Calculated properties

When ordered Mg0.5Cd0.5GeO3 (#146) is calculated with PET-OMAD-S (machine-learned potential), the bulk modulus is 164 GPa.

We ran PET-OMat-S (machine-learned potential) on ordered Ga0.5Al0.5P0.5Sb0.5 (#160) and found that its bulk modulus is 58 GPa.

When B2 RuTi (#221) is calculated with DFT-PBE, the bulk modulus is 218 GPa.

In the lab, ZnS (P63mc) shows a bulk modulus of 76 GPa (single crystal). We ran SevenNet-0 (machine-learned potential) on wurtzite ZnS (P63mc) and found that its bulk modulus is 70 GPa.

We ran rev-vdW-DF2 on B2 CdSc and found that its bulk modulus is 71 GPa.

Experiment gives Re (P63/mmc) a bulk modulus of 372 GPa (298 K, isothermal). When hexagonal close-packed Re is calculated with DFT-r2SCAN, the bulk modulus is 390 GPa.

When In4Se3S (P3m1) is calculated with PET-MAD-S 1.6+D3(BJ) (machine-learned potential), the bulk modulus is 30 GPa.

When barium zirconium selenide (BaZrSe3) (#62) is calculated with DFT-PBEsol, the bulk modulus is 49 GPa.

In the lab, LiCl (Fm-3m) shows a bulk modulus of 29.9 GPa (ultrasonic). When rock-salt LiCl (Fm-3m) is calculated with PBE+D3(BJ), the bulk modulus is 40 GPa.

We ran PET-OMAD-S+D3(BJ) (machine-learned potential) on Bi2Cd3S2Cl8 (#12) and found that its bulk modulus is 36 GPa.

When Sn4C3Ge (#115) is calculated with PET-OMat-S (machine-learned potential), the bulk modulus is 85 GPa.

We ran PET-OMAD-S (machine-learned potential) on Ti3B2Si (#194) and found that its bulk modulus is 146 GPa.